First-principles data

- Y-Ag-Cu compound YAgCu in I4mm, no. 107, (1 1 0) slab, 7.5 Å thick film: HSE06 electronic DOS in a window of about ±0.2 eV centered on the Fermi energy 0.410 states/eV per atom
- NiTa2O6 in P42/mnm: r2SCAN maximum local spin moment 1.690 μB [measured: ordered moment 1.93 μB (tri-rutile, for Ni, 2 K, neutron powder diffraction)]
- Sn2Si4C3Ge3 in Pm, no. 6, neutral missing Si atom (site 3 of 4), 24-atom simulation cell, with respect to the elemental phases: r2SCAN+rVV10 energy of formation 0.02 eV
- InNbO3 (indium niobium oxide), neutral missing In atom in a sheet, periodic cell with 30 atoms: PBEsol total spin magnetic moment of the cell 1 μB
- LiRaFeF6 (lithium radium iron fluoride) in P312, no. 149, (11-20) slab, 10.6 Å thick film: HSE06 ionization energy 9.06 eV
- Pb4SnSe5 in C2/m: PET-MAD-S 1.6 (machine-learned potential) softest optical mode frequency at q = 0 (negative if unstable) 28.87 cm^-1
- TiSn2PtSe8 (titanium tin platinum selenide) in P3m1, no. 156: HSEsol theoretical widest gap in the density of states around E_F 0.326 eV, theoretical ε(lowest unoccupied) − ε(highest occupied) 0.326 eV
- chalcopyrite ZnGeSb2: AM05 (remark: doubtful: it includes the strain energy of another functional's geometry) formation enthalpy 0.02 eV per atom
- H2InAsO5 in P-1, no. 2, substitutional Sn impurity at the As site, substitution level 1/4: DD-r2SCANH theoretical widest gap in the density of states around E_F 5.146 eV, theoretical ε(lowest unoccupied) − ε(highest occupied) 5.146 eV, total spin magnetic moment of the cell 1 μB, maximum local spin moment 0.742 μB
- GeBi2Te4 in R-3m, no. 166, substitutional Au impurity at the Ge site, substitution level 1/4: PET-OMat-S (machine-learned potential) (remark: doubtful: it includes the strain energy of another functional's geometry) substitution energy E_sub 0.55 eV
- clinoenstatite-type MgGeO3, substitutional Cd impurity at the Mg site (site 1 of 2), substitution level 1/8: GW (G0W0@PBEsol) theoretical widest gap in the density of states around E_F 4.735 eV, theoretical ε(lowest unoccupied) − ε(highest occupied) 4.735 eV [measured: undoped MgGeO3 (Pbca): optical gap 5.68 eV (polycrystal, 295 K, diffuse reflectance)]
- 1T-TiTe2 in P-3m1, no. 164, substitutional Cr impurity at the Ti site, substitution level 1/9: vdW-DF-cx electronic DOS in a window of about ±0.4 eV centered on the Fermi energy 0.488 states/eV per atom, electron spin polarization in an energy window around E_F 4.14 %, total spin magnetic moment of the cell 2.765 μB, maximum local spin moment 2.740 μB
- Y2CuZnAs2O2 in P-4m2, no. 115: HSE06 electronic DOS in a window of about ±0.4 eV centered on the Fermi energy 0.150 states/eV per atom
- Zn3PbSe4 (zinc lead selenide) in Pm-3m, no. 221: MACE-MPA-0 (machine-learned potential) G_Hill 31.33 GPa, Young's modulus (Voigt–Reuss–Hill average) 80.55 GPa, highest Γ-point phonon frequency of the simulation cell 180.8 cm^-1, Poisson's ratio ν_H in the Hill approximation 0.285, longitudinal wave speed c_L in a polycrystal 3.942 km s⁻¹, shear sound speed (polycrystalline) 2.160 km s⁻¹
- Sr3Pb2Nb4O15 (strontium lead niobium oxide) in P3m1, no. 156: mBEEF average electron effective mass 0.90 m_e
- Cu2ZnIn2S5 (copper zinc indium sulfide) in Cm, no. 8: SG4 theoretical band gap 0.00 eV